crystal & symmetry & system & method & result & experiment \\
\hline
zinc-blende GaP & F-43m & -2.4% biaxial strain in the (001) plane & PET-OMAD-S (machine-learned potential) & atomic volume 19.6 Å3/atom & unstrained GaP (F-43m): volume 20.24 Å³/atom (diffraction) \\
ZrVC2 & R-3m & - & r2SCAN meta-GGA & in-plane ρλ product 13.08 10⁻¹⁶ Ω m²; ρλ product along [001] 8.844 10⁻¹⁶ Ω m² & - \\